Computed values

β-NaFeO2-type LiGaS$_{2}$ by PBE → V/N 21 Å^3/atom [measured: volume 20.01 Å³/atom (diffraction)]